Computed values

Within PBE0@PBE, InYBa2Se5 (Cmc21, orthorhombic) (+4.5% biaxial strain in the (001) plane) is found to have a calculated direct band gap of 2.346 eV. When unstrained InYBa2Se5 (Cmc21) is measured, the band gap is 2.31 eV (powder, diffuse reflectance).

A two-dimensional crystal of SnMg2Br6 (+1.5% biaxial strain in its plane) was studied in HSE06@PBE, where its calculated direct band gap equals 3.967 eV.